First-principles data

According to DFT-PBEsol, hexagonal AuCo4In3 [P-6m2, #187] (at p = 2.5 GPa) has a net magnetic moment of 0.8 μB/atom.

Measurements on Au (Fm-3m) find a volume of 16.96 Å³/atom (diffraction). At the DFT-PBE level, gold (Au) shows a volume of 18 Å³/atom.

According to PBEsol+D3(BJ), indium phosphide (InP) (+1% (001) biaxial strain, out-of-plane dimension fixed) has an energy relative to the unstrained cell of 2.536 meV/atom and a mean in-plane stress, positive in tension of 1.462 GPa.

At the DFT-r2SCAN level, monoclinic TaMo3N4 [P2/m, #10] (uniaxial strain ε = +2.25% along [001]) shows a volume of 10 Å³/atom.

According to DFT-PBE, cubic BaSrNb2O6 [Fm-3m, #225] (-2.25% (001) biaxial strain, out-of-plane dimension fixed) has a calculated band gap of 0.0 eV.

According to DFT-PBE, monoclinic TiVCo2Si2 [P21/m, #11] has a lattice constant a of 6.027 Å, a lattice constant b of 3.640 Å, a lattice constant c of 6.851 Å, a density of 6.029 g/cm³, a mean distance to the nearest neighbour of 2.362 Å and a β of the conventional cell of 90.75 °.

According to PET-OMAD-S (machine-learned potential), cubic GeTi [Pm-3m, #221] (remark: doubtful: the cell is unstable against strain in DFT) has an elastic constant C11 of -3.76 GPa, an elastic constant C12 of 175.9 GPa and an elastic constant C44 of -69.15 GPa.

At the DFT-PBE level, half-Heusler HfPtGe [F-43m] shows a calculated band gap of 1.1 eV.

At the DFT-r2SCAN level, HfNbN2 [P-6m2] shows a density of states within about 0.2 eV of the Fermi level of 0.337 states/eV per atom and a mean Fermi velocity of 4.689 10⁵ m/s.

At the DFT-r2SCAN level, CrMnSb2 [P-3m1] shows a net magnetic moment of 1.7 μB/atom.

At the GFN1-xTB (tight binding) level, HfZr3S8 [I-42m] (at 1.5 GPa) shows a volume of 21 Å³/atom.

According to PET-OMat-S (machine-learned potential), ZrTaF6 [Fm-3m] (remark: without LO-TO splitting) has a highest zone-center phonon frequency of 464 cm-1.